First-principles data

TiAu2Sn [P4/mmm] by PET-OMAD-S (machine-learned potential) -> C44 47.22 GPa, ν_VRH 0.373, speed of sound (longitudinal, polycrystalline) 3.645 km/s, transverse wave speed c_T in a polycrystalline solid 1.642 km/s, Debye temperature Θ_D from the average sound velocity 211.3 K
scheelite-type CaMoO4, -0.5% (110) biaxial strain by hybrid DFT (HSE06) -> volume per atom 13.0 Å³/atom; vs experiment: unstrained CaMoO4 (I41/a): volume = 12.99 Å³/atom (298 K, diffraction)
Al3GaGeAs2Se [Cm, #8] by hybrid DFT (HSE06) -> volume per atom 23.4 Å³/atom
RuIr7 [Fm-3m, #225] by TM -> DOS near E_F (about ±0.2 eV) 0.859 states/eV per atom
CaZrO3 [R-3, #148] by rigid-ion Morse (force field) -> lowest zone-centre optic mode frequency (negative when imaginary) 212.7 cm^-1
NbPt2SSe5 [P3m1, #156] by r2SCAN+rVV10 -> DOS near E_F (about ±0.2 eV) 0.276 states/eV per atom
HgCdSe2 [R3m] by DFT (PBEsol) -> lowest zone-centre optic mode frequency (negative when imaginary) 20.41 cm^-1
AgCdAsO4 [I-4, #82] by DFT (r2SCAN) -> ΔE_f -1.11 eV per atom
YScInN3 [I4mm, #107], -0.8% (001) biaxial strain by DFT (r2SCAN) -> strain perpendicular to the (001) plane 0.721 %
FrRbNa2OBr2 [I4mm] by DFT (PBEsol) -> bulk modulus B_0 14 GPa
SnSi4Ge2C [Cm], -4.5% biaxial strain in the (001) plane by DFT (LDA) (remark: without LO-TO splitting) -> top zone-centre optical mode 782 cm^-1
skutterudite IrSb3 by PET-MAD-S 1.6 (machine-learned potential) -> lattice thermal conductivity (κ_xx + κ_yy + κ_zz)/3 at 300 K 13.07 W/mK, isotopically pure lattice thermal conductivity κ_pure at 300 K, averaged over x, y and z 13.17 W/mK; vs experiment: thermal conductivity = 16 W/(m K) (skutterudite, approximate value)